DFT results

r2SCAN+U+rVV10 predicts that manganese(II) bromide [P-3m1, #164] has a unit cell dimension a of 3.861 Å and a c-axis length of 6.243 Å. Experimentally, it has a = 3.868 Å (CdI2 type).
PBE gives zirconia [P42/nmc, #137] an ε_∞ of 5.48. Measurements on it find an electronic permittivity of 4.9 (tetragonal, average over directions).
HSEsol predicts that Ca3Al2Si3O12 garnet has a volume of 10.2 A^3/atom. Experimentally, it has a volume of 10.40 Å³/atom (diffraction).
vdW-DF-cx gives Cd4P2I3 [Pbca, #61] a calculated band-gap energy of 1.54 eV.
BLYP predicts that chromium(II) sulfide [C2/c, #15] has a unit cell dimension a of 4.024 Å, a lattice constant b of 5.952 Å, a c-axis length of 6.147 Å and a unit-cell angle β of 104.13 deg.
revPBE+D3 gives ZrSeS [P3m1, #156] a volume of 22.2 A^3/atom.
BLYP predicts that D8m Cr5Si3 has a unit cell dimension a of 9.175 Å and a c-axis length of 4.648 Å. When it is measured, a = 9.19 Å (tI32).
optB88-vdW predicts that CoPt3 [Pm-3m, #221] has a magnetic moment per atom of 0.72 μB/atom. In the lab, it shows a saturation moment per atom of 0.7 μB.